Simulation summary

V7Rh (Im-3m), neutral vanadium-on-Rh antisite, 32 atoms per supercell
functional: TASK
DOS within ~0.4 eV of E_F: 1.215 states/eV per atom

MgAl2Se4 (I-4), neutral point defect V_Mg, 35-atom cell, μ_i = μ_i(pure element)
functional: MACE-MPA-0 (machine-learned potential)
E_f: 3.73 eV

In4AlN5 (Cm), neutral point defect V_N (site 4 of 5), 30-atom cell, μ_i = μ_i(pure element)
functional: PBEsol+D3
remark: doubtful: it includes the strain energy of another functional's geometry
E_f: 1.91 eV

CaCu4Al7Pb (P1), middle dopant pair
functional: HSE06
remark: doubtful: it includes the strain energy of another functional's geometry
pair interaction energy (negative = attractive): -0.243 eV

Hf2Ti2VN5 (R-3m), point defect P_N (next to 6 Hf), 6.67% P substitution
functional: PBEsol
remark: doubtful
highest spin moment of any atom: 0.532 μB

Hf2PbC (P63/mmc), N substituting for C, 1 in 8
functional: HSE06
substitution energy: -0.81 eV

Ni2CuAl2 (P3m1), (11-20) face, 7.9 Å thick film
functional: HSE06
workfunction: 4.54 eV

Ta6Nb2CN3 (P2/m)
functional: r2SCAN+D3(BJ)-ATM
DOS within ~0.4 eV of E_F: 0.398 states/eV per atom

Zr4NiAg (P4/mcc), (101) face, 6.2 Å thick film
functional: BEEF-vdW
workfunction: 3.67 eV

MgNb2O6 (magnesium metaniobate) (P2_1/c), neutral point defect V_O (site 3 of 3), 36 atoms per supercell
functional: DD-PBE0+SOC
calculated width of the largest electronic gap close to E_F: 3.790 eV
calculated energy separation between the highest filled and lowest empty states: 0.000 eV
expt.: undoped MgNb2O6 (Pbcn): optical gap = 4.2 eV (single crystal, 15 K, optical absorption edge)

Ir4Ni (R-3m), (10-11) face, 9.3 Å thick film
functional: r2SCAN+rVV10
workfunction: 5.29 eV

Fe7Ni3 (C2/m)
functional: EAM (force field)
cell volume per atom: 11.5 Å3/atom

Pd5Au (C2/m)
functional: HSE12s
DOS within ~0.2 eV of E_F: 1.229 states/eV per atom

FeRh2Co (I-4m2), (100) face, 3.6 Å thick film
functional: PBEsol+DMFT
long-time d-shell moment in the paramagnet (maximum over sites): 2.838 μB
largest instantaneous d-shell magnetic moment: 2.984 μB

RbKPtTe2 (Imm2)
functional: r2SCAN+rVV10
m_e*: 0.42 mₑ

CaMgLa2 (P4mm), (110) face, 5.2 Å thick film
functional: r2SCAN
surface energy σ: 0.65 J/m2

NiIn3 (P4_2/mnm), (100) face, 16.9 Å thick film
functional: PBEsol
average nearest-neighbor distance: 2.608 Å
z_max − z_min of the slab's atomic positions: 15.53 Å
minimum nearest-neighbour distance: 2.486 Å

MgBe3C4N8 (I222)
functional: PET-OMat-S (machine-learned potential)
K_0: 103 GPa

tetradymite-type Bi2Se2Te, point defect As_Bi, sublattice concentration 1/14
functional: LDA
remark: doubtful: it includes the strain energy of another functional's geometry
substitution energy: 0.76 eV

Nb3Te (Pm-3n), B substituting for Te, 1 in 8
functional: r2SCAN
a-axis lattice constant: 5.233 Å
average bond length at the dopant site (12 nearest neighbors): 2.829 Å
volume change per atom: -1.971 %

Sr5N2Se2 (C2/m)
functional: PBEsol
remark: without LO-TO splitting
highest phonon wavenumber at q = 0 (without LO–TO splitting): 365 cm^-1

YScInN3 (P2/m)
functional: HSE12s
calculated width of the largest electronic gap close to E_F: 2.281 eV
calculated energy separation between the highest filled and lowest empty states: 2.281 eV

NbW2Mo (Immm), (010) face, 9.0 Å thick film
functional: HSE06
calculated bandgap: 0.00 eV

CrSi (chromium monosilicide) (P4/nmm), neutral point defect Cr_Si, chromium-rich, 32 atoms/cell
functional: PET-OMat-S (machine-learned potential)
E_f: 0.90 eV